DFT results

* InAlP2 in P-4m2, No. 115, +1% biaxial strain in the (001) plane: GGA-PBE lowest zone-center optical phonon frequency (negative if imaginary) 101.7 cm⁻¹, average ε∞ 9.518, n∞ (orientational average) 3.085; vs experiment: InAlP2 (alloy, F-43m): refractive index = 2.9251 (film, at 1735.21 nm, spectroscopic ellipsometry at 1.735 µm)
* GeSi2O6 in C222, No. 21: HSE06@PBE calculated band-gap energy 6.4 eV
* Ga8As7P in P3m1, No. 156, -0.8% biaxial strain in the (0001) plane: PBE+D3 calculated band-gap energy 0.6 eV
* YPbPS in P4/mmm, -4.5% biaxial strain in the (001) plane, other dimensions held: PW91 (remark: doubtful) average DOS within approximately ±0.2 eV of the Fermi level 0.057 states/eV per atom
* MnO2 in Fd-3m, No. 227: GGA-PBEsol average volume per atom 11 Å^3/atom; vs experiment: MnO2 (P42/mnm): volume = 9.30 Å³/atom (diffraction)
* MoSiC2 in P3m1, No. 156, at 16 GPa: GGA-PBEsol average volume per atom 11 Å^3/atom
* W2B in Pbcn, No. 60, on the lattice of W2C: AM05 average DOS within approximately ±0.4 eV of the Fermi level 0.388 states/eV per atom
* face-centered cubic Co: GGA-PBEsol average DOS within approximately ±0.2 eV of the Fermi level 1.138 states/eV per atom, Fermi-surface average of vF 3.769 10⁵ m/s, spin polarisation near the Fermi level -74.11 %, arithmetic mean of the Voigt and Reuss shear moduli 115.2 GPa, Young's modulus (Voigt–Reuss–Hill average) 298.1 GPa, C11 332.1 GPa; vs experiment: Young's modulus = 199.7 GPa (β (fcc), 298 K), C11 = 225 GPa (298 K); Co (hcp, P63/mmc): shear modulus = 75.8 GPa
* HfZrGe2O8 in I-4, No. 82, -1.5% uniaxial strain along [001]: GGA-PBEsol average volume per atom 10 Å^3/atom
* GdIr3 in Pm-3m, No. 221: r²SCAN average volume per atom 17 Å^3/atom
* FePd3Co3Al in P-4m2, No. 115: GGA-PBEsol magnetization M 1.0 Bohr magnetons per atom
* TaWMo2 in P2/m, No. 10, +2% biaxial strain in the (001) plane, other dimensions held: RPBE average DOS within approximately ±0.2 eV of the Fermi level 0.436 states/eV per atom, Fermi-surface average of vF 6.871 10⁵ m/s, ΔE vs. the undeformed cell 23.07 meV per atom, mean in-plane normal stress in the tension-positive convention 10.38 GPa
* Sn3Si5 in P-43m, No. 215, +2.4% uniaxial strain along [111]: WC calculated band-gap energy 0.3 eV
* SnTiO3 in Amm2, No. 38: GGA-PBEsol longest Sn bond length in the first coordination shell 2.479 Å
* SrScCu10 in P6/mmm, No. 191, +3% uniaxial strain along [0001]: PET-OMat-S (machine-learned potential) ΔE vs. the undeformed cell 5.147 meV per atom, longitudinal stress in uniaxial tension (+) or compression (−) 3.705 GPa
* TiNiGeSi in Pm, No. 6: GGA-PBEsol distance from silicon to the closest atom in its first coordination shell 2.328 Å, longest Si bond length in the first coordination shell 2.892 Å